Computed values

PET-MAD-S 1.6 (machine-learned potential) gives TiV2Mo (space group Fm-3m) a volume of 15 Å³/atom.
GGA-PBEsol predicts that K$_2$TeI$_2$Br$_2$ (space group Fmmm, #69) has a volume of 38 Å³/atom.
GGA-PBEsol gives TbB$_{12}$ (space group Fm$\bar{3}$m, #225) a volume of 8 Å³/atom.
rVV10 gives As$_4$SeS$_3$Br$_4$ (space group Cm, #8) a volume of 26 Å³/atom.
HSE predicts that rock-salt HfN (space group Fm$\bar{3}$m, #225) has a volume of 12 Å³/atom. In the lab, HfN (Fm-3m) shows a volume of 11.53 Å³/atom (diffraction).
HSE gives GaIn$_4$P$_5$ (space group I$\bar{4}$m2, #119) a volume of 25 Å³/atom.
GGA-PBEsol predicts that GaNiV (space group P$\bar{6}$m2, #187) has a volume of 12 Å³/atom.
GGA-PBEsol gives AlY$_2$N$_3$ (space group C2/m, #12) a volume of 13 Å³/atom.
r²SCAN+rVV10 predicts that Ni$_2$NbTa$_3$Si$_4$ (space group Cm, #8) has a volume of 14 Å³/atom.
GGA-PBEsol gives Fe4Pt3Co (space group P-1) a volume of 13 Å³/atom.
SevenNet-l3i5 (machine-learned potential) predicts that GaIn$_3$AsSb$_3$ (space group R3m, #160) has a volume of 33 Å³/atom.
r²SCAN gives Cd$_3$PbSe$_2$S$_2$ (space group Pmm2, #25) a volume of 30 Å³/atom.
PET-OMat-S (machine-learned potential) predicts that BiPd$_2$Sr (space group Pmmn, #59) has a volume of 25 Å³/atom.
BEEF-vdW gives Ni$_2$Cu$_3$CoMn$_2$ (space group Fmmm, #69) a volume of 12 Å³/atom.
r²SCAN+D3(BJ)-ATM predicts that ZrLa$_2$CaO$_6$ (space group P2$_1$/c, #14) has a volume of 14 Å³/atom.
MACE-MPA-0 (machine-learned potential) predicts that CsCO (space group I4/mmm, #139) has a volume of 22 Å³/atom.
PET-MAD-S 1.6 (machine-learned potential) gives MoWTa$_2$ (space group P4/mmm, #123) a volume of 17 Å³/atom.
r²SCAN gives Nb$_5$Se$_4$ (space group I4/m, #87) a volume of 19 Å³/atom.
PET-MAD-S 1.6 (machine-learned potential) predicts that Sr3Mg4La (space group P4/mmm) has a volume of 36 Å³/atom.
PET-OMAD-S (machine-learned potential) predicts that Ti2ZnAl2Ga (space group P2/m) has a volume of 15 Å³/atom.
r²SCAN predicts that InAgAu$_2$Co (space group P3m1, #156) has a volume of 19 Å³/atom.
HSE gives Ir2As2TeSe (space group P21) a volume of 19 Å³/atom.
EAM (force field) predicts that Cu$_3$Ni$_3$Co (space group R3m, #160) has a volume of 11 Å³/atom.
MACE-MPA-0 (machine-learned potential) gives Sn$_3$ScMg$_2$ (space group Cmmm, #65) a volume of 23 Å³/atom.